Calculated properties

Crystal & Symmetry & System & Functional & Remark & Atomic volume [Å³ per atom] & experimental value \\
\hline
Hf$_{4}$Se$_{2}$TeS$_{5}$ & Cm & - & r²SCAN+rVV10 & - & 24.6 & - \\
BaSr2AlO4F & I4/mcm & -2.4% biaxial strain in the (110) plane & DFT (r2SCAN) & - & 14.4 & - \\
MnCo$_{4}$Al$_{5}$ & P4/mmm & +1.5% uniaxial strain along [100] & PET-OMat-S (machine-learned potential) & - & 11.9 & - \\
SmSnO & P4/nmm & - & DFT (r2SCAN) & - & 22.4 & - \\
Hf2TaWNi2Si6 & Cm & - & DFT (PBEsol) & - & 14.7 & - \\
Zr$_{12}$Cu$_{3}$Ni & I4/mmm & - & DFT (r2SCAN) & - & 20.1 & - \\
Ta4Nb7 & P-1 & - & DFT (PBEsol) & - & 17.6 & - \\
In4GaN4Bi & R3m & - & DFT (r2SCAN) & - & 18.9 & - \\
rock-salt LuBi & - & -1.5% uniaxial strain along [001] & rev-vdW-DF2 & - & 29.6 & - \\
W4CuAgGa2 & Pm & - & hybrid DFT (HSE06) & - & 15.6 & - \\
VMo3S7Se & Cm & -2% uniaxial strain along [001] & rVV10 & - & 18.4 & - \\
LiTlO & Pmmn & - & DFT (r2SCAN) & - & 16.8 & - \\
CaScAl$_{6}$ & P4/mmm & -1.5% biaxial strain in the (001) plane & DFT (PBEsol) & - & 17.6 & - \\
Ag$_{3}$AsO$_{4}$ & R3c & +0.5% uniaxial strain along [11-20] & DFT (PBEsol) & - & 14.2 & unstrained Ag3AsO4 (P-43n): volume 14.31 Å³/atom (diffraction) \\
Ge6Si5C3 & Cm & - & PET-OMAD-S (machine-learned potential) & - & 16.5 & - \\
Sc$_{3}$Cu$_{2}$Cd & P4/mmm & - & r²SCAN+SOC & - & 18.5 & - \\
Mn$_{7}$Ga$_{2}$O$_{6}$ & C2/m & - & DFT (r2SCAN) & - & 12.3 & - \\
Zr$_{4}$Pt$_{7}$Ge$_{6}$ & Im$\bar{3}$m & at 10 GPa & DFT (PBEsol) & - & 15.8 & - \\
CoNiGe$_{2}$Si$_{2}$ & R3m & +1% biaxial strain in the (0001) plane & PET-OMat-S (machine-learned potential) & - & 14.3 & - \\
Rb$_{2}$SnBr$_{2}$I$_{2}$ & I4/mmm & - & DFT (PBEsol) & - & 42.6 & - \\
CoNiSi$_{2}$ & P2$_{1}$/m & - & hybrid DFT (HSE06) & - & 11.1 & - \\
AuNi4In & Cmmm & - & HSEsol & doubtful: it relaxed to a cell whose proportions differ from the given one's by over 8% & 12.6 & - \\
TlPbI$_{3}$ & Cmcm & +2.4% biaxial strain in the (001) plane & DFT (PBEsol) & - & 40.7 & unstrained TlPbI3 (Cmcm): volume 40.81 Å³/atom (diffraction) \\
In$_{4}$BN$_{4}$Sb & R3m & - & r²SCAN+rVV10 & - & 16.4 & - \\
Pt2Ni3 & I4/mmm & - & DFT (r2SCAN) & - & 12.6 & - \\
TiSi2-type TiGe$_{2}$ & - & +1.5% uniaxial strain along [010] & PET-MAD-S 1.6 (machine-learned potential) & - & 16.1 & unstrained TiGe2 (Fddd): volume 15.97 Å³/atom (diffraction) \\
O & P4$_{1}$2$_{1}$2 & at 2 GPa & r²SCAN+D3(BJ) & - & 14.1 & - \\
Cs$_{2}$AgBiBr$_{6}$ & Fm$\bar{3}$m & - & r²SCAN+D3(BJ) & - & 35.7 & - \\
Cs$_{3}$AsO$_{4}$ & Imm2 & - & BEEF-vdW & - & 25.8 & Cs3AsO4 (Pnma): volume 23.30 Å³/atom (diffraction) \\
C5FeO5 & C2/c & - & rVV10 & - & 15.2 & volume 16.01 Å³/atom (diffraction) \\
CaLiBi & P6$_{3}$/mmc & - & DFT (r2SCAN) & - & 26.1 & - \\
TiGeO$_{4}$ & I$\bar{4}$ & +0.75% biaxial strain in the (001) plane & MACE-MPA-0+D3(BJ) (machine-learned potential) & - & 19.8 & - \\